compound & symmetry & case & functional & remark & result & measured \\
\hline
ordered Ga0.5Al0.5P & #156 & +1% equibiaxial strain in (0001) & GLLB-SC & - & harmonic average of the effective mass of holes over crystal directions 0.415 m0 & - \\
15R-ZnS & R3m & +1.5% uniaxial strain along [0001] & vdW-DF-C09 & - & harmonic average of the effective mass of holes over crystal directions 0.426 m0 & unstrained ZnS (phase not stated): hole mass 0.59 m_e \\
C6H7NO3 & P21/m & - & r²SCAN+D3(BJ) & doubtful & harmonic average of the effective mass of holes over crystal directions 2.624 m0 & - \\
Na3TeF & #221 & +1% equibiaxial strain in (001) & LMBJ & - & harmonic average of the effective mass of holes over crystal directions 1.143 m0 & - \\
ScAg3As2O8 & C2/m & +0.8% biaxial strain in the (100) plane & HSE06 & doubtful & harmonic average of the effective mass of holes over crystal directions 3.681 m0 & - \\
Li2PbGeS3Se & Cmc21 & Cm order with 39% unlike pairs & WC & - & harmonic average of the effective mass of holes over crystal directions 0.640 m0 & - \\
BN & #160 & - & MVS & - & harmonic average of the effective mass of holes over crystal directions 0.659 m0 & - \\
H3CdSBr3 & P1 & - & HLE16 & doubtful & harmonic average of the effective mass of holes over crystal directions 2.194 m0 & - \\
Ge2TiCl7F & Cm & - & LDA & - & harmonic average of the effective mass of holes over crystal directions 1.409 m0 & - \\
InSbS2 & #12 & - & PBEsol & doubtful: the gap is so narrow that the bands may be inverted & harmonic average of the effective mass of holes over crystal directions 0.306 m0 & - \\
Sc2S3 & Fddd & +0.8% uniaxial strain along [001] & r2SCAN & - & harmonic average of the effective mass of holes over crystal directions 0.539 m0; E(ε) − E(0) 0.480 meV/atom; uniaxial stress σ (positive in tension) 0.889 GPa & - \\
BSiSbN4 & #146 & - & r2SCAN & - & harmonic average of the effective mass of holes over crystal directions 1.547 m0 & - \\
CuInSi2O6 & #146 & - & r2SCAN & doubtful & harmonic average of the effective mass of holes over crystal directions 4.495 m0 & - \\
Cd2Al3GaTe8 & #5 & - & LDA & - & harmonic average of the effective mass of holes over crystal directions 0.323 m0 & - \\
Li2CaPbCl6 & #146 & - & r²SCAN-L & doubtful & harmonic average of the effective mass of holes over crystal directions 2.787 m0 & - \\
YTaN2O & #99 & - & LAK & doubtful & harmonic average of the effective mass of holes over crystal directions 1.229 m0 & - \\
SrMg2Sb2O8 & #147 & lattice fixed to that of SrMg2P2O8 & HSE06 & doubtful & harmonic average of the effective mass of holes over crystal directions 4.853 m0 & - \\
ZnGa2GeO6 & #146 & - & LDA & - & harmonic average of the effective mass of holes over crystal directions 1.918 m0 & - \\
Cs2LiYI6 & Fm-3m & - & PBEsol & doubtful & harmonic average of the effective mass of holes over crystal directions 0.830 m0 & - \\
MgZnHg2SeTe3 & #39 & - & PBEsol & doubtful: the gap is so narrow that the bands may be inverted & harmonic average of the effective mass of holes over crystal directions 0.383 m0 & - \\
chalcopyrite CuGaS2 & #122 & uniaxial ε_[110] = -3%, ε_⊥ = 0 & GLLB-SC & - & harmonic average of the effective mass of holes over crystal directions 0.467 m0 & unstrained CuGaS2 (I-42d): hole mass 0.69 m_e (single crystal, Hall-effect analysis) \\
C3H6Cl6Si3 & P-1 & at 2 GPa & rVV10 & - & harmonic average of the effective mass of holes over crystal directions 2.780 m0 & - \\
C5H13Cl3N2Zn & #4 & - & rVV10 & doubtful & harmonic average of the effective mass of holes over crystal directions 3.300 m0 & - \\
Ga7AlTe3Se5 & #156 & -0.75% equibiaxial strain in (0001) & rev-vdW-DF2 & - & harmonic average of the effective mass of holes over crystal directions 0.183 m0; E(ε) − E(0) 1.049 meV/atom; mean in-plane stress σ_∥ (positive = tensile) -0.759 GPa & - \\
AlGaS3 & R3m & - & r²SCAN+D3(BJ) & - & harmonic average of the effective mass of holes over crystal directions 0.579 m0 & - \\
C6H6IP & P21/m & - & r²SCAN-L & - & harmonic average of the effective mass of holes over crystal directions 3.515 m0 & - \\
CsB3S5 & #1 & - & HSE06 & doubtful & harmonic average of the effective mass of holes over crystal directions 2.264 m0 & - \\
NaNbO3 & P4mm & +5.4% shear strain between [001] and [110] & r2SCAN & doubtful & harmonic average of the effective mass of holes over crystal directions 1.580 m0 & - \\
Hf2SnS4Se2 & #164 & - & rev-vdW-DF2 & - & harmonic average of the effective mass of holes over crystal directions 0.569 m0 & - \\
K4Au2PBi & #38 & -2% [100] uniaxial strain & LMBJ & doubtful & harmonic average of the effective mass of holes over crystal directions 2.144 m0 & - \\
Ba2Al3FeO8 & #143 & - & r2SCAN & doubtful & harmonic average of the effective mass of holes over crystal directions 2.383 m0 & - \\
C4H6N4O3S2 & P-1 & - & N12 & doubtful & harmonic average of the effective mass of holes over crystal directions 6.950 m0 & - \\